Simulation summary

At the SevenNet-l3i5+D3(BJ) (machine-learned potential) level, C4H4As8 [P21/c] (remark: doubtful: it relaxed to a cell whose proportions differ from the given one's by over 8%) shows a lowest q = 0 optical phonon frequency ν_opt (minus sign if imaginary) of 21.42 1/cm.
According to optPBE-vdW, Fe2CoGe [P4/mmm] has a lowest q = 0 optical phonon frequency ν_opt (minus sign if imaginary) of 137.9 1/cm.
At the DFT (r2SCAN) level, Nb2VW [P4/mmm] shows a Debye characteristic temperature from elastic data of 207.6 K.
At the MGGAC level, Mo6W5Ru [Immm] (in the Ta6W5Ru lattice) shows a calculated Eg of 0.00 eV.
According to DFT (r2SCAN), BaMg5Cd2 [Immm] has a calculated Eg of 0.00 eV.
At the DFT-PBEsol level, Ni2CoSn [F-43m] shows an electronic DOS in a window of about ±0.2 eV centered on the Fermi energy of 1.452 states/eV per atom, a Fermi velocity averaged over the Fermi surface of 1.900 10⁵ m/s, a DOS spin polarization near EF of -52.16 % and a largest single-site spin moment (m_max) of 0.722 μ_B.
At the PBEsol+D3(BJ) level, CaAuAs [P-6m2] shows a volume of 21.0 Å^3/atom.
According to DFT (r2SCAN), Co3Pt2PdNi2 [Pmmm] (+2.4% uniaxial strain along [001]) has an optical reflectivity at a wavelength of 589 nm of 68.82 %, a n(589 nm) of 2.654, a n(193 nm) of 1.167 and an optical constant k at λ = 193 nm of 1.640.
According to DFT (LDA), C13H12N2O2 [P-1] ((001) plane strained biaxially by +2.4%) has an electron effective mass of 7.67 mₑ.
At the DFT (LDA) level, Mn2FeAl3 [P4/mmm] shows a magnetic moment of 0.00 μB per atom.
According to DFT-PBEsol, Zr2CrMnFe2 [Cmcm] has a ΔHf of -0.21 eV/atom.
At the PET-OMat-S+D3(BJ) (machine-learned potential) level, C20H14N2 [P-1] (P = 3 GPa) (remark: doubtful: it relaxed to a cell whose proportions differ from the given one's by over 8%) shows a volume of 7.9 Å^3/atom. When C20H14N2 (P-1) at ambient pressure is measured, the volume is 9.23 Å³/atom (293 K, diffraction).
At the PET-MAD-S 1.6 (machine-learned potential) level, HfSTe [P21/m] (remark: doubtful: it includes the strain energy of another functional's geometry) shows a ΔHf of -1.42 eV/atom.
At the r2SCAN+rVV10 level, Sn7Ge5 [Cm] (remark: doubtful: it includes the strain energy of another functional's geometry) shows a ΔHf of 0.19 eV/atom.
According to B1WC, Cd2Zn4STe2Se3 [Cm] has a calculated minimum direct energy gap of 1.687 eV.
According to PET-MAD-S 1.6 (machine-learned potential), BaYCu2Sn2 [P-3m1] (remark: without LO-TO splitting) has a highest Γ-point phonon frequency of 178 1/cm.
According to PBEsol+D3(BJ), carbon dioxide [Pbcn] (P = 6 GPa) (remark: doubtful) has a hole effective mass mh* harmonically averaged over directions of 2.171 mₑ.
According to DFT-PBEsol, Hf4Fe4Co2Rh2AlIn3 [Fmm2] has a ΔHf of -0.40 eV/atom.
At the hybrid DFT (HSE06) level, Hf3Sc3Ru4Ir2 [P4/mmm] shows an electronic DOS in a window of about ±0.4 eV centered on the Fermi energy of 0.200 states/eV per atom.
At the DFT (r2SCAN) level, NiPd3Au3Al [Ama2] shows an E − E(C2/c ordering) of -19.18 meV atom⁻¹.
According to DFT-PBEsol, ordered HgS0.75Te0.25 [Pm] has a G_VRH of 12.24 GPa, a polycrystalline Young's modulus (Hill) of 34.11 GPa, a Poisson's ratio (Hill) of 0.393, a longitudinal sound velocity vl (polycrystalline) of 2.994 km/s, a polycrystalline transverse sound velocity of 1.257 km/s and a Debye characteristic temperature from elastic data of 140.2 K.
According to HSE06+BSE, LuTiTaO6 [P-31c] (remark: doubtful) has a binding energy E_bind of the lowest momentum-direct exciton of 0.721 eV, an E_opt (first bright exciton) of 4.393 eV and a n(589 nm) with excitonic effects of 2.305.
According to HSE03, Mg4Bi2N [I4/mmm] has an electronic DOS in a window of about ±0.2 eV centered on the Fermi energy of 0.288 states/eV per atom.
At the PBEsol+DMFT level, Ba3Sc2Cr2As2O5 [I4/mmm] ((100) plane strained biaxially by -1%) shows a calculated Eg of 0.00 eV.
At the N12 level, C2N2S2Se [Pnma] (at 1.5 GPa) shows a calculated Eg of 1.98 eV.
At the PET-MAD-S 1.6 (machine-learned potential) level, Pb4HgSe5 [R-3m] shows a lowest q = 0 optical phonon frequency ν_opt (minus sign if imaginary) of 24.90 1/cm.
According to DFT-PBEsol, zinc tungstate [P2/c] (P = 5 GPa) (remark: doubtful) has a hole effective mass mh* harmonically averaged over directions of 1.039 mₑ.
According to r2SCAN+D3(BJ)-ATM, Mg2Pt2ZnIn [P-4m2] (at 2 GPa) has an electronic DOS in a window of about ±0.2 eV centered on the Fermi energy of 0.390 states/eV per atom.
According to DFT-PBEsol, magnesium zirconate [R-3c] has a calculated minimum direct energy gap of 4.015 eV.
At the hybrid DFT (HSE06) level, KTlZn2P2 [P-3m1] shows a calculated minimum direct energy gap of 1.847 eV.
At the DFT-PBEsol level, ZrMnZn3Hg [R3m] shows a calculated Eg of 0.00 eV.
According to DFT (r2SCAN), V5Ru4Co [P4/mmm] ((001) plane strained biaxially by -0.75%) (remark: doubtful: the average over energy may be far from the value at the Fermi level itself, and can even change the other way) has an electronic DOS in a window of about ±0.2 eV centered on the Fermi energy of 0.909 states/eV per atom.